First-principles data

Crystal & Symmetry & Case & Method & Remark & Result & experiment \\
\hline
AgCrS2 & R3m & in the ferromagnetic phase & GGA-PBE & - & largest single-site spin moment (m_max) 3.151 μ_B & AgCrS2 (R3m): ordered moment 2.66 μB (for Cr, at 1.5 K, by neutron diffraction, on a powder) \\
matlockite (PbFCl) & - & external pressure of 4 GPa & HSE06@PBE & - & computed smallest valence-to-conduction band gap at the same k-point 4.532 eV & PbFCl (P4/nmm) at ambient pressure: band gap 5.2 eV (single crystal, reflection spectroscopy) \\
GaAlO3 & Cm & - & SevenNet-0 (machine-learned potential) & - & volume 10.3 A^3/atom & - \\
La2ScAlO6 & C2/m & - & LDA & - & formation energy -3.85 eV per atom & - \\
BaB2ZrO6 & R-3 & (0001)-plane biaxial strain: +2% & HSEsol & - & computed band gap 5.69 eV & - \\
BaPbZr2O6 & P4/mmm & +0.5% biaxial strain in the (001) plane & LDA & doubtful & m_h* (harmonic average over directions) 1.470 m0 & - \\
cubic SrTiO3 & Pm-3m & - & r2SCAN+rVV10 & - & minimum optical phonon frequency ω_min at the Γ point (imaginary modes negative) -41.24 cm-1 & - \\
h-BN & - & ε_[0001] = +1%, uniaxial & optB88-vdW & - & E_strained − E_unstrained 0.147 meV per atom; axial stress under uniaxial loading (tensile positive) 0.558 GPa & - \\
LaOBiS2 & - & isolated sheet, in-plane ε_xx = ε_yy = +1% & HSE06@PBE & - & VBM depth below vacuum 5.61 eV & - \\
cubic Mg2Sn & - & - & GGA-PBEsol & - & bulk elastic modulus 44 GPa & bulk modulus 41.66 GPa (298 K, adiabatic) \\
CSi3O8 & C2 & - & MS2 & doubtful: it includes the strain energy of another functional's geometry & formation energy -2.37 eV per atom & - \\
cinnabar (HgS) & P3221 & - & GGA-PBEsol & - & m_h* (harmonic average over directions) 1.028 m0 & - \\